Calculated properties

GGA-PBE predicts that Sn2InRbO6 (space group I-42m) (at p = 4 GPa) has a lattice parameter a of 5.659 Å, a lattice parameter c of 8.167 Å, a mass density of 6.776 g/cm3, a mean nearest-neighbour distance of 2.161 Å and a Sn-site bond length averaged over the 6 nearest neighbours of 2.092 Å.

GGA-PBEsol predicts that CdPbSeTe (space group Amm2) (at p = 4 GPa) has a lattice parameter a of 5.762 Å, a lattice parameter b of 6.000 Å, a lattice parameter c of 6.128 Å, a mass density of 8.248 g/cm3, a mean nearest-neighbour distance of 2.817 Å and a minimum first-shell coordination distance d_min of Pb of 2.888 Å.

GGA-PBE predicts that In4CoLa (space group Cmcm) has a lattice parameter a of 4.529 Å, a lattice parameter b of 17.13 Å and a lattice parameter c of 7.238 Å.

Experiment gives unstrained PbZrO3 (Pbam) a density of 8.3 g/cm³. GGA-PBEsol predicts that lead zirconium oxide (PbZrO3) (space group Pnma) ([010] axis strained uniaxially by +1%) has a lattice parameter a of 5.818 Å, a lattice parameter b of 8.307 Å, a lattice parameter c of 5.787 Å, a mass density of 8.228 g/cm3, a mean nearest-neighbour distance of 2.186 Å and a minimum first-shell coordination distance d_min of Zr of 2.097 Å.

GGA-PBEsol predicts that Ni3CoB2 (space group Fmm2) ([001] axis strained uniaxially by +1%) has a lattice parameter a of 4.173 Å, a lattice parameter b of 6.930 Å, a lattice parameter c of 7.035 Å, a mass density of 8.378 g/cm3, a mean nearest-neighbour distance of 2.101 Å and a minimum first-shell coordination distance d_min of Co of 2.096 Å.

GGA-PBE gives In2Ga3AlN6 (space group Cm) (+1.2% biaxial strain in the (100) plane) a lattice parameter a of 12.20 Å, a lattice parameter b of 3.349 Å, a lattice parameter c of 7.960 Å, a mass density of 5.824 g/cm3, a mean nearest-neighbour distance of 1.987 Å and a minimum first-shell coordination distance d_min of N of 1.938 Å.

GGA-PBEsol predicts that NbTaO5 (space group Pm) ((001) biaxial strain, ε = +3%) has a lattice parameter a of 3.956 Å, a lattice parameter b of 3.972 Å, a lattice parameter c of 6.691 Å, a mass density of 5.849 g/cm3, a mean nearest-neighbour distance of 1.956 Å and a minimum first-shell coordination distance d_min of Ta of 1.928 Å.

r²SCAN gives SnHfS3O (space group Cm) ([010] axis strained uniaxially by +1.2%) a lattice parameter a of 8.102 Å, a lattice parameter b of 8.579 Å, a lattice parameter c of 7.277 Å, a mass density of 5.394 g/cm3, a mean nearest-neighbour distance of 2.238 Å and a minimum first-shell coordination distance d_min of Hf of 1.913 Å.

r²SCAN predicts that NbTaLuLaO8 (space group P2) has a lattice parameter a of 5.178 Å, a lattice parameter b of 5.583 Å, a lattice parameter c of 5.371 Å, a mass density of 7.699 g/cm3, a mean nearest-neighbour distance of 1.985 Å and a β (conventional cell) of 96.12 degrees.

GGA-PBE predicts that Sn5Ni6Tm3 (space group Immm) has a lattice parameter a of 4.382 Å, a lattice parameter b of 9.534 Å and a lattice parameter c of 12.15 Å.

Experiment gives unstrained Ta2O5 (α (tetragonal)) a density of 8.37 g/cm³ (296 K). GGA-PBEsol gives Ta2O5 (space group Cmmm) (-2.4% biaxial strain in the (001) plane) a lattice parameter a of 3.753 Å, a lattice parameter b of 12.71 Å, a lattice parameter c of 3.876 Å, a mass density of 7.941 g/cm3, a mean nearest-neighbour distance of 1.905 Å and a minimum first-shell coordination distance d_min of Ta of 1.861 Å.

r²SCAN predicts that NbTiSi4 (space group Pmma) ((001) biaxial strain, ε = -3%) has a lattice parameter a of 3.466 Å, a lattice parameter b of 3.425 Å, a lattice parameter c of 14.15 Å, a mass density of 5.003 g/cm3, a mean nearest-neighbour distance of 2.446 Å and a minimum first-shell coordination distance d_min of Si of 2.347 Å.

r²SCAN predicts that ordered Sn0.5Si0.5HfO4 (space group Pm) has a lattice parameter a of 4.625 Å, a lattice parameter b of 3.104 Å, a lattice parameter c of 9.331 Å, a mass density of 7.835 g/cm3, a mean nearest-neighbour distance of 1.944 Å and a β (conventional cell) of 91.21 degrees.

In the lab, ScNiSb (F-43m) shows a = 6.076 Å (half-Heusler, MgAgAs type, 300 K, powder X-ray diffraction). GGA-PBEsol predicts that half-Heusler ScNiSb (space group F-43m) has a lattice parameter a of 6.034 Å, a mass density of 6.815 g/cm3 and a mean nearest-neighbour distance of 2.613 Å.

GGA-PBEsol gives ordered TiTa0.5Nb0.5Ru2 (space group P4/mmm) ((001) biaxial strain, ε = +1.6%) a lattice parameter a of 3.110 Å, a lattice parameter c of 12.36 Å, a mass density of 10.75 g/cm3, a mean nearest-neighbour distance of 2.667 Å, a minimum first-shell coordination distance d_min of Ti of 2.637 Å and a longest Ti–neighbour distance in the first coordination sphere of 2.673 Å.

GGA-PBEsol predicts that NiPdGe2 (space group Pmn21) ((001) biaxial strain, ε = +1.5%) has a lattice parameter a of 3.562 Å, a lattice parameter b of 5.624 Å, a lattice parameter c of 5.889 Å, a mass density of 8.738 g/cm3, a mean nearest-neighbour distance of 2.413 Å and a minimum first-shell coordination distance d_min of Ni of 2.418 Å.

GGA-PBEsol gives In3NAsSb (space group P3m1) ((0001) biaxial strain, ε = +1.6%) a lattice parameter a of 4.171 Å, a lattice parameter c of 20.64 Å, a mass density of 5.927 g/cm3, a mean nearest-neighbour distance of 2.454 Å, a minimum first-shell coordination distance d_min of Sb of 2.734 Å and a longest Sb–neighbour distance in the first coordination sphere of 2.886 Å.

When Pd2Si (P-62m) is measured, the density is 9.59 g/cm³. GGA-PBE predicts that Pd2Si (space group Fm-3m) has a lattice parameter a of 5.730 Å, a mass density of 8.505 g/cm3 and a mean nearest-neighbour distance of 2.481 Å.

GGA-PBEsol gives ordered Ge0.25Si0.75O2 (space group Cmmm) ((001) biaxial strain, ε = +0.8%) a lattice parameter a of 6.034 Å, a lattice parameter b of 6.082 Å, a lattice parameter c of 5.451 Å, a mass density of 4.729 g/cm3, a mean nearest-neighbour distance of 1.782 Å and a minimum first-shell coordination distance d_min of Si of 1.764 Å.

GGA-PBEsol predicts that CSi7 (space group R3) ([11-20] axis strained uniaxially by -0.5%) has a lattice parameter a of 8.751 Å, a lattice parameter c of 5.634 Å, a mass density of 2.790 g/cm3, a mean nearest-neighbour distance of 2.076 Å, a minimum first-shell coordination distance d_min of Si of 1.903 Å and a longest Si–neighbour distance in the first coordination sphere of 2.355 Å.

PBE+D3(BJ) predicts that LiO8 (space group C2/m) has a lattice parameter a of 7.988 Å, a lattice parameter b of 5.989 Å, a lattice parameter c of 4.218 Å, a mass density of 2.387 g/cm3, a mean nearest-neighbour distance of 1.344 Å and a β (conventional cell) of 111.5 degrees.

GGA-PBEsol gives WMoO6 (space group P4cc) (-2% biaxial strain in the (110) plane) a lattice parameter a of 5.128 Å, a lattice parameter c of 7.816 Å, a mass density of 6.073 g/cm3, a mean nearest-neighbour distance of 1.811 Å, a minimum first-shell coordination distance d_min of O of 1.716 Å and a longest O–neighbour distance in the first coordination sphere of 1.900 Å.

PBE+D3(BJ) gives ordered GaSe0.25S0.75 (space group P3m1) ((0001) biaxial strain, ε = +3.6%) a lattice parameter a of 3.781 Å, a lattice parameter c of 15.25 Å, a mass density of 3.994 g/cm3, a mean nearest-neighbour distance of 2.421 Å, a minimum first-shell coordination distance d_min of S of 2.404 Å and a longest S–neighbour distance in the first coordination sphere of 2.407 Å.

GGA-PBE gives GaAl (space group R-3m) (-3% biaxial strain in the (10-10) plane) a lattice parameter a of 3.070 Å, a mass density of 4.605 g/cm3, a mean nearest-neighbour distance of 2.815 Å, a minimum first-shell coordination distance d_min of Ga of 2.815 Å, a longest Ga–neighbour distance in the first coordination sphere of 3.070 Å and a strain perpendicular to the (10-10) plane of 5.240 %.